Computed values

DFT-LDA run on Al3B5N8 in Cm finished: calculated bandgap = 1.63 eV
GFN1-xTB (tight binding) run on brookite (titania), -1% [001] uniaxial strain (remark: doubtful) finished: electron effective mass m* = 2.79 m₀ [experiment: unstrained TiO2 (anatase, I41/amd): electron mass 1 m_e (approximate)]
GFN1-xTB (tight binding) run on monoclinic ordered W0.75Mo0.25SSe in Cm, (100) in-plane biaxial strain of +0.8% finished: average volume per atom = 18.3 Å³/atom
HSE06@PBE run on orthorhombic ordered MoS1.5Se0.5 in Pmm2, +3.6% biaxial strain in (010), no Poisson relaxation finished: calculated bandgap = 0.73 eV [experiment: MoS1.5Se0.5 (alloy, P63/mmc): optical gap 1.79 eV (1 layer, photoluminescence)]
r2SCAN meta-GGA run on trigonal Ge2SbGaTe5 in P3m1, (0001) in-plane biaxial strain of -1.6% finished: N(E) within ~0.2 eV of EF = 0.297 states/eV per atom
r2SCAN meta-GGA run on monoclinic Sc5In2N7 in C2/m, C2/m site ordering, fraction of unlike pairs = 33% finished: heat of formation = -1.52 eV per atom
PET-OMat-S (machine-learned potential) run on monoclinic Hf2W2N5 in C2/m, (001) in-plane biaxial strain of +1.5% finished: average volume per atom = 11.7 Å³/atom
optB88-vdW run on rhombohedral LuAP in R32 finished: average volume per atom = 11.3 Å³/atom
PBE+U run on orthorhombic Ca3LaCr2O8 in Amm2 finished: maximum site-projected spin moment = 2.830 Bohr magnetons
RPBE+U run on trigonal Rb2CuSbBr6 in P-3m1 finished: calculated bandgap = 2.25 eV
DFT-LDA run on trigonal Sc2AlN3 in P-3m1 finished: calculated minimum direct energy gap = 1.688 eV
LAK run on MoFe2B4 in Immm, +0.75% uniaxial strain along [001] (remark: doubtful: the cells may be in different spin or electronic states, so their differences needn't come from the stated change) finished: N(E) within ~0.2 eV of EF = 0.471 states/eV per atom, spin polarization near the Fermi level = -25.12 %, maximum site-projected spin moment = 2.055 Bohr magnetons
GGA-PBE run on cubic tungstic oxide in Pm-3m, (001) in-plane biaxial strain of +1.5% finished: strain-induced change in total energy = 11.84 meV/atom, average in-plane stress (σxx + σyy)/2 (tensile > 0) = 8.872 GPa
GGA-PBEsol run on trigonal CoRh in P3m1, constrained to the CoFe lattice finished: mean NN distance = 2.423 Å, average Rh-site bond length (12 nearest neighbors) = 2.501 Å
GGA-PBEsol run on trigonal ordered In0.5Ga0.25Al0.25N in P3m1 finished: average volume per atom = 13.2 Å³/atom
GGA-PBEsol run on KCuH3 in I4/mcm finished: average volume per atom = 11.1 Å³/atom
PBEsol+D3 run on chalcopyrite silver gallium telluride finished: average volume per atom = 29.3 Å³/atom [experiment: volume 29.51 Å³/atom (diffraction)]
revPBE run on hexagonal SnCdTe2 in P-6m2 finished: calculated bandgap = 0.00 eV
GGA-PBE run on tetragonal Ba3Hf2SnO9 in P4/mmm finished: calculated density = 7.729 g/cm³, mean NN distance = 2.267 Å, cell parameter a = 4.203 Å, c = 12.55 Å, average Hf-site bond length (5 nearest neighbors) = 2.099 Å
MACE-MPA-0 (machine-learned potential) run on monoclinic MnCu5 in P2/m, +0.75% [001] uniaxial strain finished: strain-induced change in total energy = 0.424 meV/atom, uniaxial tensile stress (negative in compression) = 1.456 GPa
PET-OMat-S (machine-learned potential) run on trigonal PdPtTe2 in P-3m1 finished: single-crystal elastic constant C44 = 13.97 GPa, Poisson's ratio from the Hill-averaged bulk and shear moduli = 0.410, aggregate compressional wave velocity VP = 3.418 km/s, aggregate shear-wave velocity VS = 1.335 km/s, Debye temperature from elastic constants = 160.3 K
vdW-DF-C09 run on orthorhombic ordered Mo0.75W0.25S2 in Pmm2 finished: directionally averaged hole effective mass (harmonic mean) = 0.688 m₀, shear modulus (VRH average) = 49.61 GPa, Young's modulus (Voigt–Reuss–Hill average) = 119.0 GPa, Poisson's ratio from the Hill-averaged bulk and shear moduli = 0.199
GGA-PBEsol run on CdS in P63mc, at 12 GPa finished: calculated minimum direct energy gap = 1.325 eV [experiment: CdS (hawleyite, F-43m) at ambient pressure: band gap 2.33 eV (direct)]
PBE+rVV10L run on orthorhombic ordered Ge0.9Si0.1 in Imm2 (remark: doubtful: the gap is so narrow that the bands may be inverted) finished: electron effective mass m* = 0.11 m₀
DFT-LDA run on SnGeSe4, sheet, +2.4% biaxial strain in its plane (remark: doubtful: the gap is so narrow that the bands may be inverted) finished: electron effective mass m* = 0.38 m₀
r2SCAN meta-GGA run on monoclinic W7Co in C2/m (remark: not the ground state) finished: N(E) within ~0.2 eV of EF = 0.463 states/eV per atom, spin polarization near the Fermi level = -5.28 %, maximum site-projected spin moment = 1.898 Bohr magnetons
LDA (VWN) run on trigonal GeBi2Sb2Se7 in P3m1 (remark: doubtful: the gap is so narrow that the bands may be crossed or inverted) finished: calculated bandgap = 0.03 eV
r2SCAN meta-GGA run on trigonal TaW3S4Se4 in P3m1, -1.5% [1-100] uniaxial strain finished: N(E) within ~0.4 eV of EF = 0.186 states/eV per atom
GGA-PBEsol run on tetragonal Pb2RuSnO6 in P4/mmm (remark: doubtful: it includes the strain energy of another functional's geometry) finished: heat of formation = -1.27 eV per atom
PET-MAD-S 1.6 (machine-learned potential) run on rhombohedral ordered Sn0.5Ge0.25Si0.25O2 in R3m finished: average volume per atom = 23.2 Å³/atom
GGA-PBE run on trigonal ordered In0.5Ga0.5As0.5Sb0.5 in P3m1, (0001) in-plane biaxial strain of -0.5% finished: strain along the (0001) plane normal = 0.232 %
r2SCAN meta-GGA run on ZrTa4C5 in R-3m, +2.4% uniaxial strain along [0001] finished: N(E) within ~0.2 eV of EF = 0.280 states/eV per atom, strain-induced change in total energy = 9.216 meV/atom, uniaxial tensile stress (negative in compression) = 10.73 GPa